First-principles data

crystal	symmetry	case	theory	result	experiment
orthorhombic zirconium pentatelluride	#63	(010) slab	GGA-PBE	ionization potential (IP) 4.5 eV	-
Tl3AgO2F4	P21/m	-	HSE	computed minimum vertical gap between the valence and conduction bands 1.99 eV	-
BAs, doped with 10^18.9 cm⁻³ Si, grown at 825 °C with anion share 0 and 10^0 bar of hydrogen, annealed at 600 °C	-	-	r²SCAN	base-10 logarithm of the hole concentration per cm³ 18.90; compensating charge density (log10 of the value in cm⁻³) 14.53; solute supersaturation Δμ -0.0303 eV	-
tetragonal Li₂Be₃S₄	#115	P_S	r²SCAN, against HSE06's band edges	donor ionization energy ΔED from the conduction band edge 3.45 eV; acceptor ionization energy of the dopant 0.68 eV; ionisation energy of the defect's deepest level with respect to the closer band edge 0.68 eV	-
orthorhombic BaAgSeF	#67	-	r²SCAN	computed bandgap energy 2.5 eV	-
K2CuNbSe4	Fddd	-	r²SCAN+rVV10	mean atomic volume 28 Å³/atom	-
ScIrAs	P-62m	-	GGA-PBE	mean atomic volume 17 Å³/atom	-
B2 IrGa	-	(210) slab	r²SCAN	γ_surf 1.4 J/m2	-
rock-salt TiC	Fm-3m	(100) surface	RPBE	RPBE activation energy for H₂ dissociation from the gas phase 0.91 eV; RPBE transition-state energy for H₂ dissociation 0.91 eV; RPBE energy of H₂ fragments coadsorbed on neighboring sites 0.89 eV	-
Li7Mg2Ga7O16	P2/m	-	r²SCAN	signed distance to the hull of all other phases (positive above) 30 meV atom⁻¹; cohesive energy Ec 4.75 eV atom⁻¹	-
wurtzite indium monophosphide	#186	-	r²SCAN	mean atomic volume 26 Å³/atom	InP (F-43m): volume 25.27 Å³/atom (diffraction)
tetragonal bismuth(III) oxychloride	-	(001) slab	r²SCAN+rVV10	VBM depth below vacuum (semi-local functional) 7.80 eV; CBM depth below vacuum (semi-local functional) 4.80 eV	-